Calculations on Pb3SrTa2Se9 (space group P-3m1) with r2SCAN meta-GGA yield a V/N of 31.8 Å^3/atom.
Calculations on Ge1 Hf3 Nb3 Si2 (space group P-62m) with PET-OMat-S (machine-learned potential) yield a V/N of 18.0 Å^3/atom.
Calculations on F1 S1 Sc1 (space group P6<sub>3</sub>/mmc) with MS1 yield a V/N of 14.8 Å^3/atom.
Calculations on Sr2MnReO6 (space group Fm-3m) (at 8 GPa) with BEEF-vdW (remark: doubtful) yield a V/N of 11.9 Å^3/atom.
With r2SCAN meta-GGA, we obtain for Co2 Cr1 (space group Cmcm) (-1% biaxial strain in the (001) plane) a V/N of 10.1 Å^3/atom.
Calculations on Cd1 Na2 S3 Se1 Si1 (space group Cmm2) with DFT (PBEsol) yield a V/N of 21.1 Å^3/atom.
Calculations on Cl10 H6 Pb4 Si4 (space group P-1) (-1.2% uniaxial strain along [100]) with rVV10 yield a V/N of 25.0 Å^3/atom.
Calculations on MgSbTe2Cl (space group C2/m) with DFT-LDA yield a V/N of 28.8 Å^3/atom.
Calculations on As1 B7 N3 P3 (space group Imm2) (+2.4% uniaxial strain along [001]) with GFN1-xTB (tight binding) yield a V/N of 9.5 Å^3/atom.
With MACE-MPA-0+D3(BJ) (machine-learned potential), we obtain for Cd1 Hg1 Se5 Zn3 (space group Imm2) a V/N of 25.2 Å^3/atom.
With DFT (PBEsol), we obtain for BaTl2O4 (space group Cmcm) (+1% uniaxial strain along [001]) a V/N of 15.6 Å^3/atom.
With DFT (PBEsol), we obtain for Au3 Co1 In3 Sn1 (space group Pmm2) (spins alternating (100) planes) a V/N of 19.4 Å^3/atom.
With r2SCAN meta-GGA, we obtain for In7 Te1 (space group Fm-3m) a V/N of 27.8 Å^3/atom.
Calculations on Al1 Hf2 Nb1 O8 (space group I-4m2) with r2SCAN meta-GGA yield a V/N of 12.0 Å^3/atom.
Calculations on Ge7 Se6 Te1 (space group C2/m) (at 3 GPa) with PET-OMat-S (machine-learned potential) yield a V/N of 22.2 Å^3/atom.
With HSEsol, we obtain for Co4 Ni1 Pt1 (space group P-6m2) a V/N of 12.2 Å^3/atom.
Calculations on Ba1 Cu2 O2 (space group I4<sub>1</sub>/amd) with PET-MAD-S 1.6+D3(BJ) (machine-learned potential) yield a V/N of 16.2 Å^3/atom. Experimentally, it has a volume of 16.48 Å³/atom (diffraction).
With DFT (PBEsol), we obtain for In12 Mn1 (space group Im-3) a V/N of 24.0 Å^3/atom.
With PET-OMAD-S (machine-learned potential), we obtain for In2 Se1 (space group C2/m) (-1.2% biaxial strain in the (100) plane) a V/N of 26.5 Å^3/atom.
Calculations on Cs1 K2 O2 Rh1 (space group I4/mmm) (+2% biaxial strain in the (001) plane) with HSE06 hybrid DFT yield a V/N of 24.7 Å^3/atom.
With DFT (PBEsol), we obtain for Al1 Fe5 (space group C2/m) (no spin) a V/N of 10.6 Å^3/atom.
Calculations on Al1 N7 Sc6 (space group I4/mmm) (at 1.5 GPa) with r2SCAN meta-GGA yield a V/N of 11.0 Å^3/atom.
Calculations on In2Ga2PAsSb2 (space group Amm2) with vdW-DF yield a V/N of 31.0 Å^3/atom.
Calculations on Al7P2AsSb4 (space group R3m) with r2SCAN meta-GGA yield a V/N of 25.8 Å^3/atom.